Within r²SCAN, Ba<sub>2</sub>CePtO<sub>6</sub> (No. 225) is found to have an energy of formation of -2.64 eV per atom.
Within r2SCAN+D4, RhTe3 (Pnma) is found to have an energy of formation of -0.30 eV per atom.
CsCuO (No. 63) was studied in HSE06, where its energy of formation equals -0.98 eV per atom.
LiAuC<sub>2</sub> (No. 187) was studied in r²SCAN, where its energy of formation equals 0.18 eV per atom.
Li<sub>2</sub>CaS<sub>2</sub> (No. 164) was studied in r2SCAN+rVV10, where its energy of formation equals -1.90 eV per atom.
NaBa<sub>2</sub>CuO<sub>4</sub> (No. 139) was studied in r2SCAN+rVV10, where its energy of formation equals -2.07 eV per atom.
Cu3Au-type HfPt<sub>3</sub> was studied in r²SCAN, where its energy of formation equals -1.15 eV per atom. In the lab, HfPt3 (P63/mmc) shows a formation enthalpy of -513 kJ/mol (298 K).
Li<sub>3</sub>CoO<sub>4</sub> (No. 2) was studied in r2SCAN+U, where its energy of formation equals -1.59 eV per atom.
NaTaXe<sub>2</sub>Cl<sub>6</sub> (No. 225) was studied in r2SCAN+rVV10, where its energy of formation equals -1.40 eV per atom.
Within PBEsol, LaAlGeH (No. 156) is found to have an energy of formation of -0.61 eV per atom.
Li<sub>2</sub>ZrP<sub>2</sub> (No. 164) was studied in r2SCAN+rVV10, where its energy of formation equals -1.08 eV per atom.
Within r²SCAN, Th<sub>2</sub>SnO<sub>2</sub> (No. 139) is found to have an energy of formation of -2.76 eV per atom.
Within r²SCAN, LaInSiS<sub>4</sub> (No. 33) is found to have an energy of formation of -1.35 eV per atom.
NaHoTi2O6 (Pmc21) was studied in r²SCAN, where its energy of formation equals -3.37 eV per atom.
AcPt2 (P6/mmm) was studied in PBE, where its energy of formation equals -1.00 eV per atom.
KBF<sub>4</sub> (No. 63) was studied in r2SCAN+rVV10, where its energy of formation equals -3.25 eV per atom. Measurements on KBF4 (Pnma) find a formation enthalpy of -1884 kJ/mol (298 K, Kubaschewski's thermochemical tables).